1. F$_{6}$K$_{2}$Ni [Fm-3m, no. 225]: r²SCANh theoretical band gap 4.04 eV
2. Ni$_{2}$SbTb$_{5}$ [I4/mcm, no. 140]: r2SCAN meta-GGA energy of formation -0.58 eV per atom
3. GaH$_{2}$K [Pnma, no. 62], hydrogen monovacancy: the study of a defect (r²SCAN, against HSE06's band edges) defect's formation energy in mid-gap, under the growth that favours it 0.70 eV
4. 6 µm wurtzite SiC layer with a doping concentration of 1×10¹⁶ cm⁻³: VASP (PBE) breakdown voltage 689 V, electrons' drift velocity at breakdown 1.17 10⁷ cm/s, holes' ionisation threshold 3.66 eV
5. cubic perovskite AgF$_{3}$Zn: r²SCAN+rVV10 volume 12.5 Å³ per atom [experiment: volume = 11.77 Å³/atom (diffraction)]
6. LuU2Zr2C5 [R-3m]: r2SCAN meta-GGA energy of formation -0.64 eV per atom
7. B$_{2}$BaHfO$_{6}$ [R-3, no. 148]: r2SCAN meta-GGA density 5.53 g/cm³, energy above competing phases -38 meV/atom, cohesive energy 6.99 eV/atom
8. AcGaO$_{3}$(10-11) surface [R-3c, no. 167]: r2SCAN meta-GGA surface energy 1.49 J/m²
9. BSc$_{3}$Te(100) surface [Pm-3m, no. 221]: r²SCAN+rVV10 surface energy 1.13 J/m²
10. AcGaGe [I-4m2]: r2SCAN meta-GGA density 7.97 g/cm³, energy above competing phases 19 meV/atom, cohesive energy 4.18 eV/atom, states at Fermi level 0.32 per eV per atom
11. AlLiO$_{2}$ [C2/c, no. 15], hydrogen interstitial: r2SCAN meta-GGA binding energy of one added H atom -3.69 eV, volume that one added H atom takes up 15.6 Å³, change of the cell's net moment with one H atom added 1 μB
12. CaNb$_{3}$O$_{3}$ [Pm-3m, no. 221]: r2SCAN meta-GGA volume 12.5 Å³ per atom